Sc2InGaO6 [P-3m1], neutral O vacancy (next to 3 Ga and 1 Sc), 30-atom cell, from the pure elements
functional: SevenNet-l3i5 (machine-learned potential)
formation enthalpy: 3.43 eV

PdTeSe [P3m1]
functional: DFT (PBEsol)
unit-cell parameter a: 3.905 angstrom
c: 4.879 angstrom

monoclinic PtPdGeSi [P2₁/m, monoclinic], (0 1 0) surface, t_film = 3.6 Å
functional: PET-OMat-S (machine-learned potential)
specific surface energy: 0.88 J/m^2

monoclinic GeSiP₂ [Cm, monoclinic], nanosheet, 3L
functional: HSE06@PBE
remark: doubtful
electron affinity χ: 4.05 eV

rhombohedral Cd₄Te₃Se [R3m, rhombohedral], neutral point defect V_Te, -3% biaxial strain in the (111) plane, 32-atom supercell
functional: PW91
calculated max. energy gap near EF: 1.200 eV
calculated electronic gap between occupied and empty levels: 1.200 eV

alpha-CTa2 [P-3m1], (11-20) surface, 7.7 Å film
functional: DFT (PBEsol)
workfunction: 3.68 eV

monoclinic SnGe [C2/m, monoclinic], (1 0 0) surface, t_film = 5.4 Å
functional: DFT (PBEsol)
remark: doubtful
electronic DOS in a window of about ±0.2 eV centered on the Fermi energy: 0.454 states/eV per atom

monoclinic AgAu₃As₄O₁₂ [C2, monoclinic]
functional: PBE+D3
calculated E_gap: 1.54 eV

trigonal CaH₂O₂ [P-3m1, trigonal], point defect N_O, 1 in every 12 substituted
functional: PBE+D3(BJ)
net μ_spin per cell: 1 μ_B
maximum local spin moment: 0.563 μ_B

InS [P63/mmc], sheet, 3 layers
functional: DFT-LDA
calculated E_gap: 1.02 eV
experimental value: bulk InS (Pnnm): band gap = 1.9 eV (single crystal, 300 K, optical measurements)

rhombohedral Pt₃Pd₂ [R-3m, rhombohedral], (10-11) surface, t_film = 7.1 Å
functional: DFT (PBE)
remark: doubtful: it includes the strain energy of another functional's geometry
specific surface energy: 1.74 J/m^2

trigonal Ge₃Si [P3m1, trigonal], neutral point defect Si_Ge (next to 3 Ge and 1 Si), germanium-rich, 36 atoms/cell
functional: DFT-LDA
remark: doubtful: it includes the strain energy of another functional's geometry
formation enthalpy: -0.09 eV

rhombohedral cadmium hafnate (CdHfO₃) [R3c, rhombohedral]
functional: DFT (PBEsol)
calculated E_gap: 2.42 eV

rhombohedral MgGeBr₆ [R3, rhombohedral], nanosheet, 2L
functional: PBE+D3(BJ)
calculated minimum direct energy gap: 1.532 eV

monoclinic WMoS₂Te₂ [Cm, monoclinic], nanosheet, number of layers: 1
functional: DFT-LDA
VBM depth below vacuum: 5.36 eV

monoclinic InGa₂P₂As [Cm, monoclinic], (0 1 0) surface, t_film = 4.0 Å
functional: vdW-DF
VBM depth below vacuum: 5.41 eV

rhombohedral Sc₂AlGaO₆ [R3, rhombohedral]
functional: DFT (PBEsol)
remark: doubtful
harmonic average of the effective mass of holes over crystal directions: 1.074 m0

orthorhombic ScTaB₄ [Pmmm, orthorhombic], neutral point defect V_Sc, 24-atom supercell, -1.5% in-plane biaxial strain, (001)-oriented (hexagonal parent {10-10})
functional: DFT (PBE)
electronic DOS in a window of about ±0.4 eV centered on the Fermi energy: 0.167 states/eV per atom

tetragonal Fe₂CoMn [P4/mmm, tetragonal], (1 1 0) surface, t_film = 7.8 Å
functional: MEAM (force field)
specific surface energy: 2.04 J/m^2

tetragonal Ba₂S₃ [I4₁md, tetragonal]
functional: r2SCAN meta-GGA
unit-cell parameter a: 6.012 angstrom
c: 16.11 angstrom
theoretical density: 4.231 g/cm³
average nearest-neighbor distance ⟨dNN⟩: 2.702 angstrom
average distance from Ba to its 5 nearest neighbors: 3.178 angstrom
experimental value: a = 6.112, c = 15.95 Å (experimental cell quoted from ICSD 70058), density = 4.13 g/cm³ (single crystal, X-ray density, X-ray diffraction)

Sb2STe2 [R3m]
functional: SevenNet-l3i5+D3(BJ) (machine-learned potential)
min. optical phonon freq. at Γ (imag. as negative): 47.47 cm⁻¹

trigonal Sn₂GeSi [P3m1, trigonal]
functional: r2SCAN meta-GGA
formation enthalpy: 0.15 eV atom⁻¹

cubic MnZn [Pm-3m, cubic], (1 1 0) surface, t_film = 8.5 Å
functional: DFT (PBE)
remark: not the ground state
specific surface energy: 1.54 J/m^2

trigonal Na₂PtC₂ [P-3m1, trigonal], (11-20) surface, t_film = 4.5 Å
functional: DFT-LDA
VBM depth below vacuum: 3.13 eV

aluminium (Al), (001) surface slab, thickness of about 10 Å, with substitution of the outermost Al by Ag
functional: DFT-LDA
workfunction: 4.65 eV

GeSi6 [Cm], Sb substituting for Ge (site 2 of 2), 1 in 6
functional: GFN1-xTB (tight binding)
calculated max. energy gap near EF: 0.365 eV
calculated electronic gap between occupied and empty levels: 0.000 eV

HfZrCN [R3m], Pb substituting for Zr, 12.5% Pb
functional: DFT (PBEsol)
unit-cell parameter a: 3.262 angstrom
c: 16.02 angstrom
average distance from the impurity site to the 6 nearest atoms: 2.457 angstrom
relative change in mean atomic volume: 2.205 %

trigonal NbWS₃Se [P3m1, trigonal], point defect Ta_W, 1 in every 4 substituted
functional: rev-vdW-DF2
remark: doubtful
electronic DOS in a window of about ±0.4 eV centered on the Fermi energy: 0.500 states/eV per atom

CoCuAl₂, (110) surface slab, thickness of about 10 Å, with substitution of the outermost Al by Ni
functional: DFT (PBEsol)
average nearest-neighbor distance ⟨dNN⟩: 2.397 angstrom
distance between the outermost atomic planes: 7.926 angstrom
first-neighbor distance from a substitutional site to the film's host atoms: 2.363 angstrom

In2Al2N3P [Cm], (010) surface, 7.0 Å film
functional: r2SCAN meta-GGA
calculated minimum direct energy gap: 1.409 eV

monoclinic Zr₂SSe₃ [Cm, monoclinic], nanosheet, 3L
functional: revTPSS
remark: doubtful
VBM depth below vacuum: 5.78 eV

AlIn3S6 [R3]
functional: DFT (PBEsol)
V/N: 20.6 A^3/atom